Simulation summary

crystal, symmetry, system, theory, result, expt.
NaCl-type RbBr, -, +3% biaxial strain in the (110) plane, DFT-r2SCAN, computed band-gap energy 4.52 eV, "unstrained RbBr (rocksalt, Fm-3m): band gap = 7.4 eV"
Mn6SnGeC2, P4/mmm, -4.5% biaxial strain in the (001) plane, PET-OMat-S (machine-learned potential), mean atomic volume 10.8 Å³/atom, -
tetragonal WSi2, -, -, TPSS, electronic DOS in a window of about ±0.2 eV centered on the Fermi energy 0.084 states/eV per atom, -
SrCr2SnO6, Amm2, -, PBE+U, total magnetic moment per atom 0.55 μB per atom, -
Hf2Mo2C3N, R3m, -, PET-MAD-S 1.6 (machine-learned potential), bulk modulus B_0 263 GPa, -
AcH2, Fm-3m, -1.5% uniaxial strain along [111], r2SCAN+rVV10, mean atomic volume 16.9 Å³/atom, -
MgCu2, Fd-3m, -2.25% biaxial strain in the (111) plane, DFT-PBEsol, mean atomic volume 13.5 Å³/atom, unstrained MgCu2 (Fd-3m): volume = 14.42 Å³/atom (diffraction)
YPb2TaO6, Pmm2, -, DFT-r2SCAN, mean atomic volume 15.6 Å³/atom, -
Fe6PtCo, P4/mmm, -, DFT-PBEsol, electronic DOS in a window of about ±0.2 eV centered on the Fermi energy 0.646 states/eV per atom; near-E_F spin polarization -36.17 %; highest spin magnetic moment among all atomic sites 2.685 μB, -
ScMn6Sn3Si3, P-6m2, -1.2% biaxial strain in the (0001) plane, DFT-PBEsol, strain along the (0001) plane normal 0.802 %, -
CdAl4O7, C2/c, +1.2% uniaxial strain along [100], WC, electron band mass 0.40 m₀, -
GeSb2S4, I-4m2, at 0.5 GPa, DFT-PBE, dilatation ΔV/V -0.849 %, -
RuCoPtCu, P4mm, -, SevenNet-0 (machine-learned potential), mean atomic volume 12.9 Å³/atom, -
RuCo3Si4, R3, -, DFT-r2SCAN, total magnetic moment per atom 0.15 μB per atom, -
AlW, Cmmm, on the lattice of TiW, WC, electronic DOS in a window of about ±0.2 eV centered on the Fermi energy 0.504 states/eV per atom; mean Fermi velocity ⟨v_F⟩ 6.438 10⁵ m/s, -
β-Fe2PO5, -, at 10 GPa, DFT-PBEsol, electronic DOS in a window of about ±0.4 eV centered on the Fermi energy 0.513 states/eV per atom; highest spin magnetic moment among all atomic sites 3.643 μB, "Fe2PO5 (Pnma) at ambient pressure: ordered moment = 4.22 μB (for Fe, the larger of two iron sites, at 12.1 K)"